Simulation summary

Ba3Mn2O8 in R-3m, neutral Mn vacancy, Mn-rich | r2SCAN+U | formation energy E_f 8.14 eV
lizardite (Mg₃Si₂O₅(OH)₄) in P31m, scheme: MBD-FI, parts: layers | HSE06+MBD-FI (on r2SCAN+rVV10's structures) | exfoliation energy at the HSE06+MBD-FI level 34.5 meV/Å²
La₃Ni in Pnma, (0 1 1)-oriented surface, spin polarization neglected | r2SCAN+rVV10 | work function 2.80 eV
LiInP₂Se₆ in C2 | HSE06+D3 | V/N 22.8 Å³/atom
CBTSe (BaCu₂SnSe₄) in Ama2, (1 0 0)-oriented surface | HSE06, as a correction to r2SCAN+rVV10 (remark: about 1.1 eV more on a face of like energy) | ionisation energy (IE) of the most stable crystal face calculated with HSE06 4.17 eV | E_vac − EC (HSE06) 2.42 eV
chalcopyrite AgGaS2 in I-42d | r2SCAN | high-frequency dielectric constant ε∞ (r2SCAN) 6.22 [measured: electronic permittivity 5.7 (optical reflectivity)]
W₁₁MoO₃₆ in P1 | r2SCAN+rVV10 | ρ_calc 7.32 g/cc | E_hull (compound itself excluded from the hull) 0 meV atom⁻¹ | cohesive energy per atom 6.50 eV per atom
Ba₃Ag₄Cd₄ in Immm | r2SCAN | incompressibility 37 GPa
CaFeTeO₆ in C2 | r2SCAN+rVV10 | shear modulus G 53 GPa | Young's modulus E 138 GPa
LiZn₂AlSe₄ in I4̄2m, neutral Va(Se) | r2SCAN | change in net magnetic moment per vacancy 0.00 μ_B
Ca₂Ga₂O₅ in Ima2 | r2SCAN | ρ_calc 4.57 g/cc | E_hull (compound itself excluded from the hull) 8 meV atom⁻¹ | cohesive energy per atom 5.28 eV per atom
Cs₃Hg₄ in Immm, (1 0 7)-oriented surface | r2SCAN+rVV10 | work function 2.19 eV
BaIrGa₃ in Imma | r2SCAN+rVV10 | shear modulus G 43 GPa | Young's modulus E 111 GPa
GaTi₃N₂ in P6₃/mmc, (101̄0)-oriented surface | RPBE | RPBE molecular adsorption energy of H₂O -0.49 eV
AlSiCN in P3m1 | r2SCAN | E_form -0.93 eV per atom
Ge2P2S6 in R-3 | G0W0 from r2SCAN (with r2SCAN's spin-orbit coupling added) | computed lowest direct G₀W₀ quasiparticle gap including SOC 2.70 eV | computed direct QP gap minus fundamental QP gap (G_0W_0, SOC included) 0.46 eV